DFT results

| formula | space group | system | functional | remark | result | observed |
|---|---|---|---|---|---|---|
| Ti7GaN2 | Fm-3m | - | WC | - | mean density of states in a window of roughly ±0.2 eV centred on E$_{F}$ 1.024 states/eV per atom | - |
| Zr$_{2}$Ni$_{2}$Sn | Cmmm | -0.75% biaxial strain in the (010) plane | GGA-PBEsol | - | mean atomic volume 17.0 Å^3/atom | unstrained Zr2Ni2Sn (P4/mbm): volume 17.05 Å³/atom (diffraction) |
| Ti$_{3}$Zn$_{2}$CuGa$_{6}$ | C2/m | - | GGA-PBEsol | - | mean atomic volume 14.4 Å^3/atom | - |
| MnIr$_{4}$ | I4/m | - | HSE06 | not the ground state | mean atomic volume 14.1 Å^3/atom | - |
| Ti$_{3}$Pt$_{3}$Ge$_{2}$Sn | I$\bar{4}$m2 | - | mBJ | doubtful | electron effective mass m* 0.66 m_0 | - |
| HfZrS3Se | Pm | -2% uniaxial strain along [001] | rVV10 | - | mean atomic volume 23.5 Å^3/atom | - |
| Al2BP3 | P3m1 | at 3 GPa | r²SCAN | - | (V − V$_{0}$)/V$_{0}$ -2.785 % | - |
| WTaRuNi | Pmmm | - | SCAN | - | mean density of states in a window of roughly ±0.2 eV centred on E$_{F}$ 0.650 states/eV per atom; average Fermi velocity 5.343 10⁵ m/s | - |
| aluminum phosphate | Cmcm | - | PET-MAD-S 1.6 (machine-learned potential) | - | mean atomic volume 9.7 Å^3/atom | AlPO4 (P3121): volume 12.89 Å³/atom (diffraction) |
| MgCd$_{3}$S$_{2}$Se$_{2}$ | R3m | - | r²SCAN | - | heat of formation -0.90 eV per atom | - |
| Y$_{3}$Au$_{2}$ | Cmmm | - | r²SCAN+SOC | - | mean density of states in a window of roughly ±0.2 eV centred on E$_{F}$ 1.015 states/eV per atom | - |
| Ti$_{2}$Rh$_{4}$SiGe | Cmmm | - | HSE06 | doubtful: the cell and its end members may not have kept one structure | enthalpy of mixing ΔH$_{mix}$ from the I4/mmm end members TiRh$_{2}$Si and TiRh$_{2}$Ge 1.647 meV/atom | - |
| TaCo$_{3}$ | I4/mmm | - | PBEsol+DMFT | - | max. long-lived d moment (PM state) 0.441 μB; largest instantaneous d-shell magnetic moment 1.490 μB; m*/m$_{band}$ 1.689 | - |
| Pt₃TeSSe₄ | P3m1 | (0001) in-plane biaxial strain of -1% | r²SCAN+D3(BJ) | - | out-of-plane strain ε$_{⊥}$ for the (0001) orientation 2.264 % | - |
| Hf$_{3}$Al$_{2}$B$_{4}$ | R32 | - | GGA-PBEsol | - | wavenumber of the lowest-lying optical phonon at the Brillouin zone centre (negative if imaginary) 114.2 cm-1 | - |
| BaCoNiP2 | I-4m2 | - | GGA-PBEsol | - | C13 67.59 GPa; C33 124.2 GPa; C44 51.66 GPa; maximum site-projected spin moment 0.310 μB; ν$_{H}$ 0.295; speed of sound (longitudinal, polycrystalline) 4.843 km s⁻¹ | - |